Computed values

tetragonal Zn3Cu (I4/mmm)
functional: PBEsol
remark: without LO-TO splitting
highest Γ-point phonon frequency: 213 cm^-1

tetragonal NaAgGa2S4 (I-4)
functional: MACE-MPA-0+D3(BJ) (machine-learned potential)
remark: without LO-TO splitting
highest Γ-point phonon frequency: 358 cm^-1

trigonal CaSn2S3 (P-3m1)
functional: LDA
remark: without LO-TO splitting
highest Γ-point phonon frequency: 261 cm^-1

hexagonal zinc telluride (P6422), +4.5% shear strain between [0001] and [1-100]
functional: bond-order (force field)
remark: doubtful: it relaxed to a cell whose proportions differ from the given one's by over 8%; without LO-TO splitting
highest Γ-point phonon frequency: 252 cm^-1
lab value: unstrained ZnTe (F-43m): highest zone-centre phonon = 176.8 cm⁻¹ (inelastic neutron scattering at room temperature)

monoclinic AcLaTl2Se2S2 (P2/m)
functional: r²SCAN
remark: without LO-TO splitting
highest Γ-point phonon frequency: 225 cm^-1

tetragonal Ta3W2Ni (P4/mmm)
functional: r²SCAN
remark: without LO-TO splitting
highest Γ-point phonon frequency: 199 cm^-1

rhombohedral ordered In0.25Al0.75As0.5Sb0.5 (R3m), +3% biaxial strain in the (0001) plane
functional: PBEsol
remark: without LO-TO splitting
highest Γ-point phonon frequency: 350 cm^-1

cotunnite-type lead(II) bromide (Pnma)
functional: PBEsol
remark: without LO-TO splitting
highest Γ-point phonon frequency: 145 cm^-1

rhombohedral K3CuC4N4 (R3c)
functional: r²SCAN
remark: without LO-TO splitting
highest Γ-point phonon frequency: 2145 cm^-1
lab value: highest zone-centre phonon = 2094 cm⁻¹ (polarized infrared spectroscopy)

tetragonal RhNiMg2 (P4/mmm)
functional: MACE-MPA-0 (machine-learned potential)
remark: without LO-TO splitting
highest Γ-point phonon frequency: 298 cm^-1

3R-tantalum diselenide (R3m), +4.5% shear strain between [1-100] and [11-20]
functional: rVV10
remark: without LO-TO splitting
highest Γ-point phonon frequency: 237 cm^-1

monoclinic sulphur trioxide (P21/c), +2% biaxial strain in the (010) plane
functional: r²SCAN+D3(BJ)
remark: without LO-TO splitting
highest Γ-point phonon frequency: 1525 cm^-1

ScAlN2 (Cm), on the lattice of ScGaN2
functional: PBEsol
remark: without LO-TO splitting
highest Γ-point phonon frequency: 699 cm^-1

orthorhombic manganese phosphide (Cmcm)
functional: PET-OMat-S (machine-learned potential)
remark: without LO-TO splitting
highest Γ-point phonon frequency: 462 cm^-1

orthorhombic PdO2F (C2221), on the lattice of NiO2F
functional: PET-OMat-S (machine-learned potential)
remark: without LO-TO splitting
highest Γ-point phonon frequency: 973 cm^-1

tetragonal HgHfPd (P4/nmm)
functional: r²SCAN
remark: without LO-TO splitting
highest Γ-point phonon frequency: 170 cm^-1

trigonal Al3N2P (P3m1)
functional: r²SCAN
remark: without LO-TO splitting
highest Γ-point phonon frequency: 786 cm^-1

monoclinic GaAl4BP6 (Cm)
functional: PET-MAD-S 1.6 (machine-learned potential)
remark: without LO-TO splitting
highest Γ-point phonon frequency: 643 cm^-1

monoclinic ordered CdS0.8Se0.2 (Cm)
functional: Stillinger-Weber (force field)
remark: without LO-TO splitting
highest Γ-point phonon frequency: 378 cm^-1

In2AlSb3 (P3m1)
functional: r²SCAN
remark: without LO-TO splitting
highest Γ-point phonon frequency: 317 cm^-1

trigonal KAgTiF6 (P312)
functional: r²SCAN
remark: without LO-TO splitting
highest Γ-point phonon frequency: 589 cm^-1

orthorhombic molybdenum trisulfide (Imma)
functional: PBEsol
remark: without LO-TO splitting
highest Γ-point phonon frequency: 465 cm^-1

cubic strontium peroxide (Pa-3)
functional: r²SCAN+D3(BJ)
remark: without LO-TO splitting
highest Γ-point phonon frequency: 886 cm^-1
lab value: SrO2 (I4/mmm): highest zone-centre phonon = 865 cm⁻¹ (powder, Raman)

zinc-blende InP (F-43m), +0.8% uniaxial strain along [110]
functional: r²SCAN
remark: without LO-TO splitting
highest Γ-point phonon frequency: 296 cm^-1
lab value: InP (F-43m): highest zone-centre phonon = 304 cm⁻¹ (at room temperature, by Raman scattering, on a single crystal)